Computed values

crystal; symmetry; case; expt.; functional; result
Ti (titanium); Cmcm, no. 63; -; Ti (P63/mmc): plasma energy = 2.52 eV (Drude fit by eye to infrared optical constants); DFT (PBE); "DOS within ~0.4 eV of EF 1.257 states/eV per atom; polarization-averaged intraband plasma energy 3.841 eV; bulk resistivity × MFP, directional mean 11.54 10⁻¹⁶ Ω m²"
ZnIn2; I4/mcm; Cd substituting for Zn, 25% Cd; -; DFT-LDA; DOS within ~0.4 eV of EF 0.397 states/eV per atom